When Bi₂B₃O₁₀P in P1 is calculated with r2SCAN, the volume is 12.4 Å³/atom.

We ran r²SCAN+D4 on Ge₂As₂Te₅ in P3̄m1 and found that its volume is 27.6 Å³/atom.

When ScCaNaF₆ in P3 is calculated with r2SCAN, the volume is 11.2 Å³/atom.

We ran r2SCAN on Rb₅OCl₃ in P4/mmm and found that its volume is 36.0 Å³/atom.

When ZnAuMn in I4mm is calculated with r2SCAN, the volume is 15.7 Å³/atom.

We ran r²SCAN+U on Na₂MoO₆Se in P6₃ and found that its volume is 14.8 Å³/atom. Experiment gives Na2MoO6Se (P213) a volume of 14.69 Å³/atom (diffraction).

We ran r2SCAN on yttrium selenide fluoride (YSeF) in P4₂/mmc and found that its volume is 23.8 Å³/atom. Measurements on YSeF (Pnma) find a volume of 21.28 Å³/atom (diffraction).

When Ir2Si in Fm-3m is calculated with r2SCAN, the volume is 14.7 Å³/atom.